DFT results

DFT (PBEsol) run on RhPtO4 (Cmmm), -1.5% uniaxial strain along [010] finished: volume = 10 Å³/atom
PET-OMat-S (machine-learned potential) run on LiAsCr4O8 (I-4m2), -0.5% biaxial strain in the (001) plane finished: volume = 11 Å³/atom
DFT (PBEsol) run on MoO6W (P2_1, #4), under uniaxial strain of +2.25% in the [100] direction finished: volume = 14 Å³/atom
DFT (LDA) run on SSeSn (C2/m, #12), under uniaxial strain of -2% in the [010] direction finished: volume = 23 Å³/atom
PET-MAD-S 1.6 (machine-learned potential) run on beta-N4Si3, under biaxial strain of -0.5% in the (10-10) plane finished: volume = 10 Å³/atom; vs expt.: unstrained N4Si3 (P63/m): volume = 10.39 Å³/atom (150 K, diffraction)
DFT (PBE) run on Be4TeO7 (F-43m) finished: volume = 9 Å³/atom; vs expt.: volume = 9.06 Å³/atom (diffraction)
PET-OMAD-S (machine-learned potential) run on AlGa3P4 (P-43m, #215), under biaxial strain of +1.5% in the (001) plane finished: volume = 21 Å³/atom
DFT (PBEsol) run on AlZn (Cmmm, #65) finished: volume = 16 Å³/atom